{"formula": "B1 YN", "case": "(111) in-plane biaxial strain of -1.5%", "xc": "MACE-MPA-0+D3(BJ) (machine-learned potential)", "average volume per atom [Å^3/atom]": 14.2, "experimental value": "unstrained YN (Fm-3m): volume = 14.50 Å³/atom (diffraction)"}
{"formula": "HgInPd10Se2", "sg": "I4/mmm", "xc": "DFT-PBEsol", "average volume per atom [Å^3/atom]": 16.1}
{"formula": "beta-WB", "case": "[010] axis strained uniaxially by +0.8%", "xc": "DFT (r2SCAN)", "average volume per atom [Å^3/atom]": 10.4, "experimental value": "unstrained WB (I41/amd): volume = 10.27 Å³/atom (diffraction)"}
{"formula": "WNb2TaSe8", "sg": "Imm2", "xc": "rev-vdW-DF2", "average volume per atom [Å^3/atom]": 21.3}
{"formula": "KTi2NbO6", "sg": "C2/m", "xc": "DFT-PBEsol", "average volume per atom [Å^3/atom]": 12.7}
{"formula": "TiNb2Sn", "sg": "P42/mmc", "xc": "hybrid DFT (HSE06)", "average volume per atom [Å^3/atom]": 18.2}
{"formula": "Mg4Y3Sr", "sg": "P4/mmm", "xc": "PBEsol+U", "average volume per atom [Å^3/atom]": 28.3}
{"formula": "TiNbC", "sg": "P3m1", "case": "P3m1 order with 50% unlike pairs", "xc": "DFT-PBEsol", "average volume per atom [Å^3/atom]": 13.2}
{"formula": "ZrNi2Sb2", "sg": "I4/mmm", "xc": "WC", "average volume per atom [Å^3/atom]": 18.1}
{"formula": "ordered Ga0.875Al0.125Te0.125Se0.875", "sg": "P3m1", "case": "at 1 gigapascals", "xc": "rev-vdW-DF2", "average volume per atom [Å^3/atom]": 24.9}
{"formula": "As4GeS8", "sg": "F-43m", "xc": "rSCAN", "average volume per atom [Å^3/atom]": 22.7}
{"formula": "Al4NPAs2", "sg": "P-4m2", "xc": "SCAN", "average volume per atom [Å^3/atom]": 18.3}
{"formula": "ordered Cs0.5K0.5HCl2", "sg": "I422", "xc": "TPSSh", "average volume per atom [Å^3/atom]": 29.2}
{"formula": "C16H22Se8", "sg": "P-1", "xc": "HSE06+D3(BJ)", "average volume per atom [Å^3/atom]": 12.5}
{"formula": "In2Ga2AsSb3", "sg": "R-3m", "xc": "hybrid DFT (HSE06)", "average volume per atom [Å^3/atom]": 24.5}
{"formula": "Pb2BaTl2Te4", "sg": "C2/m", "xc": "PET-OMat-S (machine-learned potential)", "average volume per atom [Å^3/atom]": 39.3}
{"formula": "Al4CuCo2", "sg": "I4/mmm", "xc": "DFT (LDA)", "average volume per atom [Å^3/atom]": 13.0}
{"formula": "MoZrMg2N4", "sg": "P2/m", "xc": "DFT (r2SCAN)", "average volume per atom [Å^3/atom]": 10.6}
{"formula": "ordered NbMo0.5W0.5S3Se", "sg": "P1", "xc": "rev-vdW-DF2", "average volume per atom [Å^3/atom]": 19.0}
{"formula": "WB4", "sg": "Immm", "xc": "hybrid DFT (HSE06)", "average volume per atom [Å^3/atom]": 8.5, "experimental value": "WB4 (P63/mmc): volume = 7.42 Å³/atom (diffraction)"}
{"formula": "In3GaNPAs2", "sg": "Cm", "xc": "PET-OMAD-S+D3(BJ) (machine-learned potential)", "average volume per atom [Å^3/atom]": 21.8}
{"formula": "Pd3La", "sg": "P6_3/mmc", "xc": "optPBE-vdW", "average volume per atom [Å^3/atom]": 19.3, "experimental value": "Pd3La (Pm-3m): volume = 18.98 Å³/atom (diffraction)"}
{"formula": "Al3CuLiNiY3", "sg": "P-62c", "case": "(0001) in-plane biaxial strain of +0.8%", "xc": "CHGNet 0.3.0 (machine-learned potential)", "average volume per atom [Å^3/atom]": 19.7}
{"formula": "C22H12N2O2S", "sg": "P-1", "case": "at 1 gigapascals", "xc": "rVV10", "average volume per atom [Å^3/atom]": 9.4, "experimental value": "C22H12N2O2S (P-1) at ambient pressure: volume = 10.21 Å³/atom (173 K, diffraction)"}
{"formula": "FeRhCu", "sg": "P4/nmm", "xc": "DFT-PBEsol", "average volume per atom [Å^3/atom]": 12.1}
{"formula": "Al4InP2Sb3", "sg": "Imm2", "case": "-0.75% uniaxial strain along [001]", "xc": "MACE-MPA-0 (machine-learned potential)", "average volume per atom [Å^3/atom]": 26.7}
{"formula": "Zn4Cd2Sc8MgLi", "sg": "P2/m", "xc": "MACE-MPA-0 (machine-learned potential)", "average volume per atom [Å^3/atom]": 20.3}
{"formula": "simple cubic Si", "xc": "WC", "average volume per atom [Å^3/atom]": 16.1, "experimental value": "Si (Fd-3m): volume = 20.02 Å³/atom (300 K, diffraction)"}
{"formula": "Ga5N2As2Sb", "sg": "R3m", "xc": "DFT (r2SCAN)", "average volume per atom [Å^3/atom]": 19.1}
{"formula": "InTi3Zr3Hf", "sg": "P3m1", "xc": "DFT (r2SCAN)", "average volume per atom [Å^3/atom]": 20.7}
{"formula": "Zr2IClBr4", "sg": "Cm", "case": "Cm order with 33% unlike pairs", "xc": "HSE06+D3", "average volume per atom [Å^3/atom]": 34.4}
{"formula": "AuCuBr6", "sg": "P3", "xc": "DFT-PBEsol", "average volume per atom [Å^3/atom]": 26.0}